Computed values

Compound, Symmetry, System, experiment, Method, Remark, Result
tetragonal F2 O1, P42/mnm, -, -, vdW-DF-cx, -, calculated energy band gap 0.57 eV
CaV2O6, P-31m, -, "CaV2O6 (C2/m): formation enthalpy = -2329 kJ/mol (298 K, Kubaschewski's thermochemical tables)", RPA@r²SCAN, -, E_f -2.58 eV/atom
rhombohedral C3 Ta2 V2, R3m, -, -, PET-OMAD-S (machine-learned potential), without LO-TO splitting, highest-frequency Γ mode without LO–TO splitting 713 cm^-1
tetragonal C1 Co1 Y1, P42/mmc, -, -, PBEsol, -, incompressibility 151 GPa
rhombohedral Al1 Ga1 In5 P7, R3m, -, -, PBEsol, -, calculated energy band gap 0.61 eV
TiFe2Si, Fm-3m, on the lattice of TiFe2Ge, -, LDA, -, incompressibility 221 GPa
monoclinic As1 F1 S3, Pc, lattice parameters set to PS3F values, -, rev-vdW-DF2, -, calculated energy band gap 0.80 eV
cubic Al1 Co1 Pt1 Ti1, F-43m, -, -, r2SCAN, -, average DOS within approximately ±0.2 eV of the Fermi level 0.202 states/eV per atom; mean Fermi velocity ⟨vF⟩ 2.919 10⁵ m/s; degree of spin polarisation around EF 83.99 %; maximum site-projected spin moment 1.686 μB
tetragonal Nb2 Rh1 Ta3, P4/mmm, +1.5% (001) biaxial strain, -, optB88-vdW, -, calculated energy band gap 0.00 eV
S3 Te1 W2, -, two-dimensional crystal, -, GAM, doubtful, ionization potential (IP) 5.69 eV
hexagonal Co6 P4 Zr1, P-6m2, +2.4% (10-10) biaxial strain, -, r2SCAN, -, average DOS within approximately ±0.4 eV of the Fermi level 0.676 states/eV per atom; strain energy 16.26 meV/atom; average of the two in-plane principal stresses (tension taken as positive) 9.363 GPa
rhombohedral Al3 Ga1 Mg2 O8, R3m, "+2.4% biaxial strain in (10-10), no Poisson relaxation", -, DD-RSH-CAM, -, calculated minimum direct band gap 6.846 eV
rhombohedral Cd6 Mn1 Te7, R3m, -, -, PBEsol, doubtful: the gap is so narrow that the bands may be inverted, orientationally averaged effective hole mass (harmonic average) 0.192 m_e
orthorhombic Ba1 Cr2 O5, Pmmn, "under uniaxial strain of +4.5% in the [001] direction, other dimensions fixed", -, HISS, -, calculated energy band gap 3.89 eV
hexagonal Co1 Hf6 Te2, P-62m, lattice parameters set to Hf6CoSe2 values, -, r2SCAN, -, average nearest-neighbor distance 2.700 angstrom; mean distance d_avg of the 9 nearest atoms from the Te site 2.872 angstrom
monoclinic Ge2 Se1 Te1, Cm, -, -, r²SCAN+rVV10, -, E_f -0.06 eV/atom